DFT results

CsRbPdSe2 (C2/m), C2/m order with 71% unlike pairs
functional: PET-OMat-S (machine-learned potential)
volume: 32.1 Å³ per atom

Ta2Mo4C3 (C2/m)
functional: r2SCAN meta-GGA
volume: 12.9 Å³ per atom

KHCl2 (R-3m)
functional: HISS
mean electron mass: 0.53 electron masses

Sn9Si2C (P3m1)
functional: DFT (PBEsol)
density of states within about 0.4 eV of the Fermi level: 0.229 states/eV per atom

MoCo3 (P-6m2)
functional: rVV10
net moment: 0.97 μB per atom

Ba3Mn2FeO9 (P3m1)
functional: MACE-MPA-0 (machine-learned potential)
remark: doubtful
bulk modulus: 114 GPa

ZrB12 (Fm-3m), +2% biaxial strain in the (001) plane
functional: HSE06 hybrid DFT
volume: 7.9 Å³ per atom
lab value: unstrained ZrB12 (Fm-3m): volume = 7.82 Å³/atom (293 K, diffraction)

CoPd4 (I4/mmm), spins 120° spiral
functional: DFT (PBEsol)
mean distance to the nearest neighbour: 2.625 Å

C2N2Te3 (Pnma)
functional: DFT-LDA
bulk modulus: 15 GPa

KScSeTe (R3m)
functional: MN12-SX
calculated smallest direct gap: 2.485 eV

Cd3PtGa3Ge2 (P-62m), at 6 gigapascals
functional: r2SCAN meta-GGA
volume: 17.9 Å³ per atom

In2AsPS6 (Imm2)
functional: DFT (PBEsol)
calculated band gap: 0.41 eV

SrMnP (P4/nmm), at 4.5 gigapascals
functional: r2SCAN meta-GGA
net moment: 0.65 μB per atom

Y6ScInN8 (P2/m), (100)-plane biaxial strain: -1.5%
functional: PET-MAD-S 1.6 (machine-learned potential)
volume: 13.7 Å³ per atom

alpha-arsenic, at 1 gigapascals
functional: HSE12s
density of states within about 0.2 eV of the Fermi level: 0.044 states/eV per atom

SnSSe (P63mc), (0001)-plane biaxial strain: +2%
functional: rev-vdW-DF2
remark: without LO-TO splitting
top optical phonon: 296 cm⁻¹

NiAgIr6 (P4/mmm)
functional: PET-OMat-S (machine-learned potential)
remark: without LO-TO splitting
top optical phonon: 207 cm⁻¹

NbPtS2Se2 (Pm)
functional: r²SCAN+D3(BJ)
volume: 20.6 Å³ per atom

BiNS2Cl6 (Immm)
functional: PET-OMAD-S+D3(BJ) (machine-learned potential)
remark: without LO-TO splitting
top optical phonon: 1497 cm⁻¹

PbZnTe2 (R3m), +1% biaxial strain in the (0001) plane
functional: DFT-LDA
lowest optical phonon at the zone centre (negative if imaginary): 25.92 cm⁻¹

ordered CdS0.25Te0.75 (P3m1)
functional: TM
calculated smallest direct gap: 0.490 eV

CsH (Fm-3m), on the lattice of RbH
functional: PET-OMat-S (machine-learned potential)
shear modulus (Hill average): 8.53 GPa
Young's modulus (Hill average): 22.07 GPa
elastic constant C11: 43.69 GPa
elastic constant C12: 4.84 GPa
elastic constant C44: 4.55 GPa
Poisson's ratio (Hill average): 0.293

Ti2CoPd2Si4 (P-3m1), uniaxial strain ∥ [11-20]: -0.8%
functional: r2SCAN meta-GGA
lattice constant a: 4.029 Å
lattice constant c: 9.908 Å
density: 5.756 g/cm³
mean distance to the nearest neighbour: 2.411 Å
shortest distance from Ti to its first shell of neighbours: 2.346 Å
longest distance from Ti to its first shell of neighbours: 2.520 Å

ordered Rh5Sn0.5Ge2.5 (Pm)
functional: DFT (PBEsol)
energy of formation: -0.49 eV per atom